With GW (G0W0@r2SCAN), we obtain for LiSr4TaNb2O12 (space group I4/mmm, tetragonal) a computed lowest direct bandgap of 4.486 eV.
With DD-RSH-CAM, we obtain for Ca2HfO4 (space group I4/mmm, tetragonal) a computed lowest direct bandgap of 6.629 eV.
Calculations on reidite (ZrSiO4) (space group I41/a) with r2SCAN meta-GGA yield a computed lowest direct bandgap of 4.814 eV.
With DD-r2SCANH, we obtain for C14H8S2 (space group P21/c) a computed lowest direct bandgap of 4.535 eV. When C14H8S2 (P21/c) is measured, the optical gap is 3.25 eV (powder, absorption edge in diffuse reflectance).